Simulation summary

| compound | space group | method | result | experiment |
|---|---|---|---|---|
| Eu3In2P4 | Pnnm, No. 58 | r2SCAN+rVV10 | magnetic moment 2.33 μB per atom | - |
| CsCl-type CsAu | Pm-3m | rev-vdW-DF2 | theoretical smallest direct gap 1.60 eV | - |
| cubic Laves phase ScNi2 | - | BEEF-vdW, with its ensemble's spread | E_f -0.52 eV atom⁻¹ | formation enthalpy -129 kJ/mol (give or take 0.024, by direct synthesis calorimetry) |
| SmCrO3 | Pnma | vdW-DF-cx | E_f -2.92 eV atom⁻¹ | - |